Task: estimate the Tersoff (force field) result for Ge5Si (space group #44) ((001) in-plane biaxial strain of +0.75%).
Answer: volume 22.4 Å3/atom

Task: estimate the PET-OMat-S (machine-learned potential) result for theta-Al2O3 (uniaxial strain ε = -1.6% along [010]).
Answer: volume 9.6 Å3/atom
Experiment gives unstrained Al2O3 (C2/m) a volume of 9.37 Å³/atom (diffraction).

Q: What does PBE give for Na3TaNb2O9 (space group P-3m1) (at 5 GPa)?
A: The volume is 12.3 Å3/atom.

Task: estimate the LDA result for Cr3TaNb2C6 (space group P-6).
Answer: volume 10.5 Å3/atom

Task: estimate the PBE result for SnGeSi2O8 (space group #35) ((001) in-plane biaxial strain of -3%).
Answer: volume 9.2 Å3/atom

Q: What does SevenNet-l3i5 (machine-learned potential) give for KLaZr2O6 (space group #38)?
A: The volume is 14.8 Å3/atom.

Q: What does PET-OMAD-S (machine-learned potential) give for Cu2NI (space group #119) (pressurized to 2 GPa)?
A: The volume is 18.9 Å3/atom.

Task: estimate the MACE-MPA-0 (machine-learned potential) result for Mg3Cd2O5 (space group #71).
Answer: volume 11.3 Å3/atom